In experiments on MoAlB (Cmcm) at ambient pressure, the volume is 11.61 Å³/atom (diffraction). With DFT-PBEsol, we obtain for MoAlB MAB phase (at 5 GPa) a volume of 11.2 Å³ per atom.

Calculations on Cd3ZnSe4 [P3m1, trigonal] with PW91 yield a volume of 28.0 Å³ per atom.